First-principles data

| formula | space group | functional | remark | result | experimental value |
|---|---|---|---|---|---|
| Rh₆FeMg₄P₆ | Im3̄m | DFT-r2SCAN | - | crystal density 6.73 g/cc; E_hull (compound itself excluded from the hull) 38 meV/atom; atomization energy per atom 4.55 eV atom⁻¹; DOS at the Fermi level 0.24 per eV per atom | - |
| HfAl8C7 | R-3m | DFT-HSE06 | - | calculated E_g 0.5 eV | - |
| Ni3Ge2 | R-3m | DFT-r2SCAN | - | ΔH_f -0.3 eV atom⁻¹ | - |
| SnThBaO | P4/nmm | r2SCAN+rVV10 | - | surface energy of the most stable facet and termination 0.37 J/m^2; work function Φ for the most stable facet and termination 2.59 eV | - |
| NbRhSi | Pnma | DFT-r2SCAN | - | magnetic moment 0.0 μB per atom | - |
| TcPbO₃ | Imma | DFT-r2SCAN | - | shear modulus G 65 GPa; Young's modulus (Y) 176 GPa | - |
| Pa₃Si | I4/mmm | DFT-r2SCAN | - | crystal density 13.79 g/cc; E_hull (compound itself excluded from the hull) 42 meV/atom; atomization energy per atom 6.23 eV atom⁻¹; DOS at the Fermi level 1.24 per eV per atom | - |
| KY4In2N3 | R-3m | DFT-PBEsol | - | crystal density 5.49 g/cc; E_hull (compound itself excluded from the hull) 102 meV/atom; DOS at the Fermi level 0.47 per eV per atom | - |
| Al₃PtOs₃ZrBa | Pmmn | DFT-r2SCAN | - | magnetic moment 0.0 μB per atom | - |
| AlCu₅NiCsGe₂ | P3m1 | DFT-r2SCAN | - | crystal density 6.46 g/cc; E_hull (compound itself excluded from the hull) 98 meV/atom; atomization energy per atom 3.72 eV atom⁻¹; DOS at the Fermi level 0.30 per eV per atom | - |
| Mg₄ON₂ | R3m | r2SCAN+rVV10 | - | cell volume per atom 12 Å^3/atom | - |
| Co₇Zr₄Si₆ | Im3̄m | DFT-r2SCAN | - | crystal density 6.89 g/cc; E_hull (compound itself excluded from the hull) 22 meV/atom; atomization energy per atom 5.64 eV atom⁻¹; DOS at the Fermi level 0.35 per eV per atom | - |
| In₂Ca₃P₄ | C2/c | DFT-r2SCAN | - | ΔH_f -1.0 eV atom⁻¹ | - |
| ReLaBa₂O₆(100) slab | P2₁ | DFT-r2SCAN | - | E_ad (intact H₂, r2SCAN) -0.13 eV | - |
| orthorhombic InSmO₃ | - | DFT-HSE06 | 4f levels left out | calculated E_g 4.2 eV | optical gap 4.12 eV (powder, diffuse reflectance) |
| VAg₂CsSe₃S | Ama2 | DFT-r2SCAN | - | ΔH_f -0.8 eV atom⁻¹ | - |